DFT results

Within DFT (LDA), a Co-for-Ti substitution (CoTi) in alpha-AuTi (1 out of 16) is found to have a D(E) averaged from about 0.4 eV below to about 0.4 eV above E_F of 0.746 states/eV per atom.
Within AM05, In2GaAlP4 [Pm] is found to have a theoretical largest eigenvalue gap in the neighborhood of the Fermi level of 1.209 eV and a theoretical energy gap between occupied and unoccupied states of 1.209 eV. Experiment gives Al0.25Ga0.25In0.5P (alloy, F-43m) a band gap of 2.25 eV (disordered alloy, at direct-indirect crossover composition).
Within r²SCAN+SOC, HfPd3Al2 [P-3m1] is found to have a D(E) averaged from about 0.4 eV below to about 0.4 eV above E_F of 0.428 states/eV per atom.
Bi2CaCs2Mg [P-4m2, tetragonal] was studied in hybrid DFT (HSE06), where its electron effective mass equals 0.13 m_0.
Al5Co4Pt [P4/mmm, tetragonal] was studied in DFT (LDA), where its D(E) averaged from about 0.2 eV below to about 0.2 eV above E_F equals 0.354 states/eV per atom.
Within PET-OMat-S (machine-learned potential), a (100)-oriented surface of NbTa3V [C2/m, monoclinic] (t_film = 13.2 Å) is found to have a surface energy per unit area of 2.31 J m-2.
Within BEEF-vdW, an Al-for-Si substitution (AlSi) in IrPtSi4 [Fddd, orthorhombic] (1 out of 16) (remark: doubtful: it includes the strain energy of another functional's geometry) is found to have a substitutional energy of -0.69 eV.
A neutral Rh vacancy in TaRhCu4 [F-43m] (24-atom cell) was studied in N12, where its D(E) averaged from about 0.4 eV below to about 0.4 eV above E_F equals 0.455 states/eV per atom.
A neutral In vacancy (site 1 of 4) in In7As2Sb5 [C2/m] (42-atom cell) was studied in DFT-PBEsol, where its D(E) averaged from about 0.4 eV below to about 0.4 eV above E_F equals 0.472 states/eV per atom.
A Ga-for-Si substitution (GaSi) in Co2GePt2Si [P4mm, tetragonal] (1 out of 4) was studied in DFT-PBEsol, where its D(E) averaged from about 0.4 eV below to about 0.4 eV above E_F equals 0.989 states/eV per atom, its degree of spin polarisation around E_F equals -19.95 %, its M_tot per cell equals 2.003 μB and its maximum local spin moment equals 0.344 μB.
A (010)-oriented surface of CrHf2N3 [Immm, orthorhombic] (t_film = 8.9 Å) was studied in DFT-PBEsol, where its magnetic moment per atom equals 0.39 μB per atom.
Within hybrid DFT (HSE06), a Cu-for-Hf substitution (CuHf) in cotunnite hafnium oxide [Pnma, orthorhombic] (12.5% Cu substitution) is found to have a theoretical largest eigenvalue gap in the neighborhood of the Fermi level of 3.390 eV, a theoretical energy gap between occupied and unoccupied states of 1.341 eV, a M_tot per cell of 1 μB and a maximum local spin moment of 0.443 μB. Experiment gives undoped HfO2 (monoclinic, P21/c) a band gap of 5.8 eV.
In3PtY4 [P4/mmm, tetragonal] was studied in PET-OMAD-S (machine-learned potential), where its atomic volume equals 24.3 Å^3/atom.
Cd2Ga3VZn [C2/m, monoclinic] was studied in DFT (r2SCAN), where its formation enthalpy equals 0.00 eV/atom.
Within hybrid DFT (HSE06), a (001)-oriented surface of MoRhTi3 [Cmcm, orthorhombic] (t_film = 8.8 Å) (remark: doubtful: it includes the strain energy of another functional's geometry) is found to have a surface energy per unit area of 2.29 J m-2.
A Cu-for-Ga substitution (CuGa) (site 2 of 3) in Ga7Te10 [R32, rhombohedral] (1 out of 14) was studied in hybrid DFT (HSE06), where its theoretical largest eigenvalue gap in the neighborhood of the Fermi level equals 1.706 eV and its theoretical energy gap between occupied and unoccupied states equals 1.706 eV.
A (110) film of Pt3VZn2 (film thickness ca. 8 Å, Miller indices {110} in the underlying tetragonal lattice, Au substitution at the outermost Pt positions) was studied in DFT (r2SCAN), where its magnetic moment per atom equals 0.38 μB per atom.
Within PET-OMat-S (machine-learned potential), a neutral Mo-on-vanadium antisite (Mo_V) (next to 4 Mo and 4 V) in Mo4V5 [I4/mmm, tetragonal] (in the molybdenum-rich limit, using a cell of 27 atoms) is found to have a formation enthalpy of -0.32 eV.
CoSe2 [C2/m] was studied in DFT-PBEsol, where its atomic volume equals 16.5 Å^3/atom. In experiments on CoSe2 (Pa-3), the volume is 16.76 Å³/atom (diffraction).
A Sc-for-Yb substitution (ScYb) in antiperovskite OPbYb3 (8.33% Sc substitution) was studied in OFR2, where its D(E) averaged from about 0.4 eV below to about 0.4 eV above E_F equals 0.300 states/eV per atom.
Within DFT-PBEsol, B substituting for O in tetragonal BaO2 [I4/mmm] (1 in 16) (remark: doubtful: the moment doesn't fit the electron count, so bands are partly filled on this k-mesh) is found to have a M_tot per cell of 0.778 μB and a maximum local spin moment of 0.059 μB.
The (100) surface of K2CdGeO4 [I-4] (14.7 Å film) was studied in SevenNet-0 (machine-learned potential), where its surface energy per unit area equals 0.45 J m-2.
CrFeSi2Y [I-4m2, tetragonal] was studied in DFT (r2SCAN) (remark: doubtful), where its atomic volume equals 15.8 Å^3/atom.
A Zn-for-Sn substitution (ZnSn) in CaNi4Sn2Sr [P-6m2, hexagonal] (25% Zn substitution) was studied in TM, where its D(E) averaged from about 0.4 eV below to about 0.4 eV above E_F equals 0.662 states/eV per atom.
A S-for-As substitution (SAs) (site 4 of 8) in Al3As8Ga2In3 [Cm, monoclinic] (1 out of 24) was studied in DFT (r2SCAN), where its theoretical energy gap between occupied and unoccupied states equals 0.000 eV and its theoretical largest eigenvalue gap in the neighborhood of the Fermi level equals 0.212 eV.
A (110)-oriented surface of AgCuSn [F-43m, cubic] (t_film = 10.7 Å) was studied in DFT-PBEsol, where its theoretical band gap equals 0.00 eV.
In4Al4Se3S5 [Pm] was studied in rev-vdW-DF2, where its formation enthalpy equals -0.78 eV/atom.
ZrTi2Co3Cu6 [Fmmm] was studied in SevenNet-l3i5 (machine-learned potential), where its bulk modulus K equals 156 GPa.
A (110) film of Sr2PdAg (about 13 Å thick, with Cu for the outermost Ag) was studied in DFT-PBEsol, where its theoretical band gap equals 0.00 eV.
Within DFT (r2SCAN), a Co-for-Ni substitution (CoNi) (site 3 of 3) in LaNi9Y2 [C2/m, monoclinic] (1 out of 27) (remark: doubtful: the cells may be in different spin or electronic states, so their differences needn't come from the stated change) is found to have an avg. dopant–NN distance (7 neighbors) of 2.467 Å and a volumetric strain based on volume per atom of 0.384 %.
C2PSnTa4 [P-6m2, hexagonal] was studied in hybrid DFT (HSE06) (remark: doubtful: it includes the strain energy of another functional's geometry), where its formation enthalpy equals -0.68 eV/atom.
Within DFT (r2SCAN), a (010)-oriented surface of GeO8TiZr2 [Cmmm, orthorhombic] (t_film = 10.0 Å) is found to have a VBM depth below vacuum of 7.02 eV.